Calculated properties

formula & symmetry & system & theory & volume [Å³/atom] & observed \\
\hline
LaRh2In2B & P4/mmm, no. 123 & - & DFT-r2SCAN & 18.9 & - \\
ZrS2 & R-3m & +1% biaxial strain in the (0001) plane & rev-vdW-DF2 & 23.2 & - \\
ZrNiCuAl & P-6m2 & - & HISS & 14.8 & - \\
potassium phosphide & P63/mmc, no. 194 & - & PET-OMat-S (machine-learned potential) & 36.3 & - \\
YTiPtPd & F-43m, no. 216 & - & DFT-HSE06 & 18.5 & - \\
CdI2-type vanadium diiodide & - & - & r2SCAN+rVV10 & 32.2 & - \\
lanthanum fluorosulfide & P-6m2, no. 187 & - & PET-MAD-S 1.6 (machine-learned potential) & 19.8 & LaSF (P4/nmm): volume 19.09 Å³/atom (diffraction) \\
Sr2AsCl & R-3m, no. 166 & (0001) biaxial strain, ε = +3% & DFT (LDA) & 29.4 & - \\
C49 TiSi2 & Cmcm & +3% uniaxial strain along [001] & DFT-HSE06 & 14.2 & unstrained TiSi2 (Fddd): volume 14.14 Å³/atom (diffraction) \\
WCo3 & I4/mmm, no. 139 & - & DFT-PBEsol & 11.3 & WCo3 (P63/mmc): volume 11.69 Å³/atom (diffraction) \\
CaMgK2I6 & Pm, no. 6 & - & r2SCAN+rVV10 & 39.0 & - \\
Sn3Pb5O12 & P1, no. 1 & - & MACE-MPA-0 (machine-learned potential) & 15.6 & - \\
Ti2HfMoC4 & P2/m & - & PET-MAD-S 1.6 (machine-learned potential) & 10.7 & - \\
tungsten oxytribromide & C2/m, no. 12 & uniaxial strain ∥ [100]: -1% & r2SCAN+rVV10 & 24.5 & - \\
ZrNi4Cu & F-43m, no. 216 & - & DFT-r2SCAN & 12.3 & - \\
Na2CdSnSe3S & P1, no. 1 & - & MACE-MPA-0 (machine-learned potential) & 30.6 & - \\
B2 TiRu & Pm-3m & -1.5% uniaxial strain along [111] & SevenNet-l3i5 (machine-learned potential) & 14.6 & unstrained TiRu (Pm-3m): volume 14.42 Å³/atom (diffraction) \\
Ir2PtNi & I-4m2 & -0.75% biaxial strain in the (001) plane & AM05 & 13.2 & - \\
Ba4P2O & Cmce, no. 64 & (001) biaxial strain, ε = -0.5% & r2SCAN+SOC & 31.7 & - \\
ordered Hf0.5Ti0.5Se1.5Te0.5 & P3m1, no. 156 & - & r2SCAN+D3(BJ) & 24.7 & - \\
Mg3SSeTe & Imm2, no. 44 & - & PET-OMat-S (machine-learned potential) & 27.9 & - \\
gallium antimonide & - & (001) biaxial strain, ε = +2% & DFT-HSE06 & 29.5 & - \\
Hf2O & P-3m1, no. 164 & - & DFT-r2SCAN & 15.2 & - \\
Sc2AsO2 & I4/mmm & - & DFT-r2SCAN & 15.3 & - \\